Simulation summary

nickel trialuminide in No. 187 / DFT (PBEsol) / density: 4.070 g/cm³ / mean distance to the nearest neighbour: 2.541 Å / lattice constant a: 2.813 Å / lattice constant c: 8.311 Å / mean distance from the Ni site to its 12 nearest neighbours: 2.632 Å [measured: NiAl3 (Pnma): density = 4 g/cm³]
GaBP₂ in No. 156 / GW (G0W0@PBE) / computed smallest direct gap: 1.790 eV
ZnSnS₂ in No. 115 / SCAN (remark: doubtful: the gap is so narrow that the bands may be inverted) / hole mass (harmonic mean over directions): 0.396 m_e
α-beryllium sulphate, ε_biax = +2.4% in the (001) plane, all other strains zero / DFT (PBEsol) / computed smallest direct gap: 6.998 eV
rock-salt lead(II) selenide in No. 225, under 4 GPa / DFT (PBEsol) (remark: without LO-TO splitting) / highest zone-center phonon frequency: 81 cm⁻¹ [measured: PbSe (NaCl type, Fm-3m) at ambient pressure: zone-centre TO phonon = 44 cm⁻¹ (77 K)]
hcp scandium in No. 194 / SevenNet-0 (machine-learned potential) / volume: 25 Å³ per atom [measured: volume = 25.00 Å³/atom (diffraction)]
2H-SiC in P63mc, -0.8% biaxial strain in the (0001) plane / DFT (PBEsol) / volume: 10 Å³ per atom [measured: unstrained SiC (P63mc): volume = 10.34 Å³/atom (diffraction)]
ReC2 in P63/mmc / r2SCAN+SOC (remark: doubtful: it includes the strain energy of another functional's geometry) / formation energy: 1.4 eV per atom